Computed values

compound  symmetry  experiment  method  result
2H-GaS  -  electronic permittivity 7.2 (in the basal plane, at 295 K, by far-infrared transmission, on a single crystal)  r2SCAN+rVV10 and r2SCAN  frequency of the strongest Raman-active phonon 189 cm⁻¹; % of total integrated Raman intensity in the dominant peak 60; Raman efficiency dS/dΩ of the most intense line 1800 ×10⁻⁹ per cm per sr; Raman scattering efficiency integrated over the whole spectrum 3100 ×10⁻⁹ per cm per sr; isotropic average of the electronic dielectric tensor 5.86
SiTe  Cmc21  -  r2SCAN+rVV10 and r2SCAN  frequency of the strongest Raman-active phonon 69 cm⁻¹; % of total integrated Raman intensity in the dominant peak 51; Raman efficiency dS/dΩ of the most intense line 39000 ×10⁻⁹ per cm per sr; Raman scattering efficiency integrated over the whole spectrum 77000 ×10⁻⁹ per cm per sr; isotropic average of the electronic dielectric tensor 10.68
B-V₂O₅  -  V2O5 (Pmmn): electronic permittivity 4  r²SCAN  frequency of the strongest Raman-active phonon 897 cm⁻¹; % of total integrated Raman intensity in the dominant peak 26; Raman efficiency dS/dΩ of the most intense line 6800 ×10⁻⁹ per cm per sr; Raman scattering efficiency integrated over the whole spectrum 27000 ×10⁻⁹ per cm per sr; isotropic average of the electronic dielectric tensor 7.94
MoO₃  Pc, no. 7  MoO3 (Pnma): electronic permittivity 5.7  r²SCAN  frequency of the strongest Raman-active phonon 796 cm⁻¹; % of total integrated Raman intensity in the dominant peak 16; Raman efficiency dS/dΩ of the most intense line 2600 ×10⁻⁹ per cm per sr; Raman scattering efficiency integrated over the whole spectrum 16000 ×10⁻⁹ per cm per sr; isotropic average of the electronic dielectric tensor 5.26
zincblende CoN  -  -  r²SCAN  frequency of the strongest Raman-active phonon 609 cm⁻¹
BaCaAuSb  F4̄3m, no. 216  -  r2SCAN+rVV10 and r2SCAN  frequency of the strongest Raman-active phonon 116 cm⁻¹; % of total integrated Raman intensity in the dominant peak 83; Raman efficiency dS/dΩ of the most intense line 8800 ×10⁻⁹ per cm per sr; Raman scattering efficiency integrated over the whole spectrum 11000 ×10⁻⁹ per cm per sr; isotropic average of the electronic dielectric tensor 19.25
C₃H₅NO₂SZn  P2₁2₁2₁, no. 19  -  r2SCAN+rVV10 and r2SCAN  frequency of the strongest Raman-active phonon 3065 cm⁻¹; % of total integrated Raman intensity in the dominant peak 12; Raman efficiency dS/dΩ of the most intense line 100 ×10⁻⁹ per cm per sr; Raman scattering efficiency integrated over the whole spectrum 870 ×10⁻⁹ per cm per sr; isotropic average of the electronic dielectric tensor 3.19
Hf2ZrPt4Sb4  I-42m  -  r²SCAN  frequency of the strongest Raman-active phonon 165 cm⁻¹; % of total integrated Raman intensity in the dominant peak 33; Raman efficiency dS/dΩ of the most intense line 2200 ×10⁻⁹ per cm per sr; Raman scattering efficiency integrated over the whole spectrum 6500 ×10⁻⁹ per cm per sr; isotropic average of the electronic dielectric tensor 15.60